Calculations on rhombohedral BaTiO3 [R3m] with GW (G₀W₀@PBE) yield a computed band gap of 3.92 eV. In experiments on BaTiO3 (P4mm), the band gap is 3.4 eV. With DFT (PBEsol), we obtain for a 2D form of Pb$_{3}$GeSSe$_{2}$Te (uniaxial Δa/a$_{0}$ = +1.5%, with a the shortest lattice vector) an electron effective mass of 0.13 m_e. Calculations on Cs$_{2}$TiCl$_{3}$Br$_{3}$ [R3m, No. 160] (under an applied pressure of 1.5 GPa) with DFT (PBEsol) yield a lattice constant a of 7.164 Å, a lattice constant c of 17.44 Å, a density of 4.240 g/cm³, a mean distance to the nearest neighbour of 2.659 Å, a shortest distance from Br to its first shell of neighbours of 2.507 Å and a longest distance from Br to its first shell of neighbours of 2.507 Å. Calculations on ScInGa$_{2}$O$_{6}$ [R3, No. 146] with DFT (PBE) yield a static dielectric constant of 17.4. With PET-OMAD-S (machine-learned potential), we obtain for InGaSb$_{2}$ [P3m1, No. 156] (uniaxially strained by +3% along [1-100], zero transverse strain) (remark: without LO-TO splitting) a highest zone-center phonon of 190 cm-1. Calculations on In$_{3}$AlO$_{6}$ [R3, No. 146] with MACE-MPA-0+D3(BJ) (machine-learned potential) yield a lowest optical phonon at the zone centre (negative if imaginary) of 130.6 cm⁻¹. With PW91, we obtain for Nb$_{2}$Ta$_{3}$Ru$_{3}$ [R-3m, No. 166] a volume of 16.9 Å³/atom. Calculations on Ba$_{2}$HfZrO$_{6}$ [P4/mmm, No. 123] (in the unit cell of Sr$_{2}$HfZrO$_{6}$) with DFT (PBEsol) yield a computed smallest direct gap of 3.507 eV. Calculations on In$_{4}$GaAlSb$_{6}$ [Cm, No. 8] with PBEsol+D3 (remark: doubtful: it includes the strain energy of another functional's geometry) yield a formation energy of -0.08 eV/atom. Calculations on NaHZnP$_{2}$O$_{7}$ [P-1, No. 2] (uniaxial [100] strain of -3%) with DFT (PBE) yield a volume of 11.3 Å³/atom. As measured, unstrained NaHZnP2O7 (P-1) has a volume of 10.75 Å³/atom (diffraction). With DFT (PBE), we obtain for rock salt CdTe a density of states within about 0.2 eV of the Fermi level of 0.413 states/eV per atom and a mean Fermi velocity of 5.907 10⁵ m/s. With MACE-MPA-0 (machine-learned potential), we obtain for PdAg$_{5}$Sn$_{2}$ [Pmm2, No. 25] ((100) biaxial strain, ε = +3%) a volume of 19.4 Å³/atom. Calculations on Mg$_{2}$SSe [P-4m2, No. 115] (uniaxially strained by +1% along [110], zero transverse strain) with WC yield an energy relative to the unstrained cell of 0.351 meV/atom and a uniaxial stress, positive in tension of 0.646 GPa. Calculations on ThFe$_{4}$Al$_{8}$ [I4/mmm, No. 139] (uniaxial [110] strain of +1.5%) with DFT (r2SCAN) yield a magnetic moment of 0.52 μB/atom. With rev-vdW-DF2, we obtain for SnReSe$_{4}$ [P-3m1, No. 164] a formation energy of -0.10 eV/atom. Calculations on SnSSe [P-3m1] with DFT (LDA) yield a volume of 22.5 Å³/atom. With DFT (PBE), we obtain for Ba$_{2}$HgFeS$_{4}$ [P4/mmm, No. 123] ((110) biaxial strain, ε = +0.5%) (remark: doubtful: it includes the strain energy of another functional's geometry) an energy relative to the unstrained cell of -3.870 meV/atom. Calculations on YScGaN$_{3}$ [Pm, No. 6] (in the unit cell of YScAlN$_{3}$) with DFT (PBE) yield an electron effective mass of 0.37 m_e. With DFT (LDA), we obtain for BN [F-43m] (at 4.5 GPa) (remark: without LO-TO splitting) a highest zone-center phonon of 1082 cm-1. In the lab, BN (F-43m) at ambient pressure shows a highest zone-centre phonon of 1054 cm⁻¹. Calculations on Cs2SnBr3I3 [Fmm2] (+0.75% biaxial strain in the (001) plane) with DFT (PBE) yield an energy relative to the unstrained cell of 0.124 meV/atom and a mean in-plane stress, positive in tension of 0.074 GPa. With PBE+D3(BJ), we obtain for BiSb$_{3}$Te$_{6}$ [Cm, No. 8] ((100) biaxial strain, ε = -2.4%) a lattice constant a of 20.63 Å, a lattice constant b of 4.197 Å, a lattice constant c of 7.278 Å, a density of 7.109 g/cm³, a mean distance to the nearest neighbour of 3.014 Å and a shortest distance from Bi to its first shell of neighbours of 3.050 Å. With PET-OMat-S (machine-learned potential), we obtain for Ge$_{5}$SSe$_{4}$ [R-3m, No. 166] a formation energy of -0.20 eV/atom. Calculations on In$_{2}$SiGeO$_{7}$ [Cm, No. 8] (in the unit cell of Y$_{2}$SiGeO$_{7}$) with mBJ yield a computed band gap of 3.84 eV. With DFT (PBE), we obtain for TiTaCo$_{2}$ [P4/mmm, No. 123] a bulk modulus of 205 GPa. Calculations on GeSiO4 [C2221] (+1% uniaxial strain along [001]) with HSE06@PBE yield a computed band gap of 6.10 eV. With DFT (r2SCAN), we obtain for LiAgCrF6 [P-31c] a magnetic moment of 0.22 μB/atom. Calculations on Y$_{2}$Sc$_{2}$AlInN$_{6}$ [P2/m, No. 10] ((001) biaxial strain, ε = -3%) with DFT (r2SCAN) yield a computed smallest direct gap of 1.217 eV. With HSE06@PBE, we obtain for AgYS$_{2}$ [R-3m, No. 166] (in the unit cell of NaYS$_{2}$) a computed band gap of 3.00 eV. With DFT (PBEsol), we obtain for PtAu [P4/mmm] (+0.5% biaxial strain in the (110) plane) a lattice constant a of 2.808 Å, a lattice constant c of 4.052 Å, a density of 20.38 g/cm³, a mean distance to the nearest neighbour of 2.808 Å, a shortest distance from Au to its first shell of neighbours of 2.808 Å and a longest distance from Au to its first shell of neighbours of 2.846 Å. Calculations on GaAl2P3 [P3m1] (on the lattice of GaAl2As3) with GW (G₀W₀@PBE) yield a computed smallest direct gap of 1.893 eV. With revPBE, we obtain for AgSn [Pmmn] a density of states within about 0.2 eV of the Fermi level of 0.390 states/eV per atom and a mean Fermi velocity of 9.311 10⁵ m/s. With DFT (PBE), we obtain for LiCo$_{3}$Fe$_{3}$Ge$_{4}$ [R3m, No. 160] ((11-20) biaxial strain, ε = -0.5%) a volume of 12.5 Å³/atom.